Simulation summary

BaS2 (barium sulfide) (space group Immm, No. 71), +2.4% biaxial strain in the (010) plane; HSE06; unit-cell edge length a 5.520 Å; b 5.514 Å; cell length c 6.191 Å; theoretical density 3.550 g/cm3; avg. NN distance rNN 2.475 Å; minimum first-shell distance around S 2.089 Å; vs experiment: unstrained BaS2 (YbS2 type, C2/c): density 3.84 g/cm³ (single crystal, X-ray density, X-ray diffraction)
MgHgZn2S4 (magnesium mercury zinc sulfide) (space group R3m, No. 160), +2.4% biaxial strain in the (0001) plane; HSE06; lowest Γ-point phonon frequency excluding acoustic modes (imaginary reported as negative) 34.93 cm^-1
YAgSn2S4 (yttrium silver tin sulfide) (space group P2/m, No. 10), +1% uniaxial strain along [001]; r2SCAN (remark: doubtful); average high-frequency dielectric constant 10.98; static refractive index n(0) averaged over directions 3.314
GaInNAs (space group Pmn2_1, No. 31), -3% biaxial strain in the (001) plane; r2SCAN; lowest Γ-point phonon frequency excluding acoustic modes (imaginary reported as negative) 70.11 cm^-1
ZnTlAsSe (space group R3m, No. 160); PET-OMat-S (machine-learned potential); lowest Γ-point phonon frequency excluding acoustic modes (imaginary reported as negative) 35.49 cm^-1; κl,avg (300 K) 2.826 W/m-K; lattice thermal conductivity κ⊥ (normal to c) at 300 K 2.839 W/m-K; lattice thermal conductivity parallel to c (300 K) 2.799 W/m-K; Tr(κL)/3 at 300 K with zero isotopic mass variance 2.840 W/m-K
Na2La2Se3S (space group Cm, No. 8); mBEEF; mixing enthalpy with respect to R-3m NaLaSe2 and R-3m NaLaS2 3.510 meV atom⁻¹
Ni-Al compound Ni5Al3 (space group Cmmm, No. 65); LDA (VWN); calculated VBM–CBM gap 0.00 eV
GeSi3 (space group I-42d, No. 122), +1.5% uniaxial strain along [100]; HSE06; calculated lowest direct bandgap 1.104 eV; strain-induced change in total energy 1.877 meV atom⁻¹; longitudinal stress in uniaxial tension (+) or compression (−) 1.955 GPa
Pt-Ga compound Pt3Ga (space group Pm-3m, No. 221), on the lattice of Pt3Pb; LAK; density of electronic states g(E) within roughly 0.2 eV on either side of the Fermi level 0.915 states/eV per atom; mean Fermi velocity ⟨vF⟩ 3.002 10⁵ m/s
Zn5STe4 (space group I-4); PBEsol; formation enthalpy -0.47 eV per atom
MnAu2Ga (space group Fm-3m), +2.4% uniaxial strain along [110], other dimensions held; WC; magnetic moment per atom 1.00 μB/atom
RbInO2 (space group R-3m), -1.5% uniaxial strain along [0001]; SevenNet-0 (machine-learned potential); strain-induced change in total energy 1.513 meV atom⁻¹; longitudinal stress in uniaxial tension (+) or compression (−) -1.991 GPa
CaO (calcium oxide) (space group P6_3mc, No. 186); r2SCAN (remark: without LO-TO splitting); ω_max(Γ) 527 cm^-1; vs experiment: CaO (Fm-3m): highest zone-centre phonon 311 cm⁻¹
K3TlF4 (potassium thallium fluoride) (space group Pm-3m, No. 221); PBEsol; average high-frequency dielectric constant 2.636; static refractive index n(0) averaged over directions 1.624; birefringence Δn (ne − no) 0.000
Mo4SnGeC2 (space group P-6m2, No. 187); PET-MAD-S 1.6 (machine-learned potential); atomic volume 14.0 A^3/atom
Cu2SnCl6 (space group R3), +1.5% biaxial strain in the (0001) plane; HSE06+D3(BJ); calculated lowest direct bandgap 2.409 eV; strain-induced change in total energy 2.053 meV atom⁻¹; half-trace of the in-plane stress tensor (compression negative) 0.946 GPa
HfVS4 (hafnium vanadium sulfide) (space group P2/m, No. 10); vdW-DF-C09; formation enthalpy -1.45 eV per atom
Cu4BP (space group P4/mmm, No. 123), on the lattice of Ni4BP; HSE06; calculated VBM–CBM gap 0.00 eV
V-Pd-Pt compound VPd2Pt (space group P4/mmm, No. 123); HISS; single-crystal elastic constant C13 152.3 GPa; single-crystal elastic constant C33 275.1 GPa; single-crystal elastic constant C44 111.8 GPa; largest on-site spin moment 1.917 μ_B; Poisson's ratio (Voigt–Reuss–Hill average) 0.317; polycrystalline longitudinal sound velocity 4.828 km/s
Mg2HgZn2Se5 (magnesium mercury zinc selenide) (space group R3m, No. 160), on the lattice of Mg2HgZn2S5; RS-DDH; calculated lowest direct bandgap 2.091 eV
BaCa2PSb (space group P4mm, No. 99); PET-MAD-S 1.6 (machine-learned potential); single-crystal elastic constant C44 12.60 GPa; Poisson's ratio (Voigt–Reuss–Hill average) 0.266; polycrystalline longitudinal sound velocity 3.958 km/s; vt (polycrystal) 2.235 km/s; θD from elastic constants 220.3 K
SnGeO4 (space group I-4m2, No. 119), +2% biaxial strain in the (001) plane; PET-OMAD-S (machine-learned potential); strain-induced change in total energy 6.930 meV atom⁻¹; half-trace of the in-plane stress tensor (compression negative) 4.459 GPa
Al6NP4As (space group P3m1, No. 156); OFR2; effective mass of electrons 0.23 m_0
Mg4Cd2TeSe5 (space group P1, No. 1); r2SCAN; orientationally averaged effective hole mass (harmonic average) 0.592 m_0; highest phonon frequency at q = 0 for the cell used in the calculation 290.1 cm^-1; mixing enthalpy with respect to Cmc21 Mg2CdTe3 and Cmc21 Mg2CdSe3 9.279 meV atom⁻¹